First-principles data

According to G0W0 from PBE, orthorhombic CsTmZnTe3 (space group Cmcm, No. 63) (after r2SCAN+rVV10 structural relaxation) (remark: 4f levels left out) has a computed direct band gap of 2.50 eV.
In the lab, EuSe (Fm-3m) shows a volume of 29.66 Å³/atom (diffraction). At the BEEF-vdW level, rock-salt EuSe shows an average volume per atom of 30 Å^3/atom.
In the lab, BaCuTeF (P4/nmm) shows a = 4.43, c = 9.371 Å (cell quoted from ICSD entry 245624). According to r2SCANh, tetragonal BaCuTeF (space group P4/nmm, No. 129) has a lattice parameter along the a axis of 4.422 Å and a lattice constant c of 9.417 Å.
When CaAl4O7 (C2/c) is measured, the volume is 12.43 Å³/atom (diffraction). At the PBE0 level, monoclinic CaAl4O7 (space group C2/c, No. 15) shows an average volume per atom of 12 Å^3/atom.
At the vdW-DF2 level, orthorhombic Ba3Gd2P4S16 (space group Pbcn, No. 60) shows a ΔH_f of -1.3 eV atom⁻¹.
At the optB88-vdW level, Eu2O2(SO4) (space group C2/c) shows a magnetic moment per atom of 1.3 μ_B/atom.
Experimentally, NaV2O5 (Pmmn) has a = 3.61 Å (X-ray diffraction, on the paper's own axes). According to BLYP, α′-NaV2O5 has a lattice parameter along the a axis of 3.617 Å, a length of lattice vector b of 11.495 Å and a lattice constant c of 5.202 Å.
Measurements on Mg2Ge (Fm-3m) find a formation enthalpy of -103 kJ/mol (least negative of the published measurements). At the SCAN level, antifluorite Mg2Ge (space group Fm-3m) shows a ΔH_f of -0.3 eV atom⁻¹.
According to r2SCAN-L, trigonal PtSe2 (space group P-3m1, No. 164) has a ΔH_f of -0.4 eV atom⁻¹.
At the rev-vdW-DF2 level, CdSiP2 (space group I-42d) (remark: without LO-TO splitting) shows a maximum zone-center phonon frequency (no LO-TO splitting) of 465 cm⁻¹.
According to r2SCAN+D3, YAu3 (space group Pmmn) has an average volume per atom of 19 Å^3/atom.
Experimentally, Er (P63/mmc) has an ordered moment of 9 μB (hcp, for Er, neutron diffraction). At the r2SCAN0 level, hexagonal Er (space group P63/mmc, No. 194) (remark: 4f moments left out) shows an Er spin moment of 0.42 μB.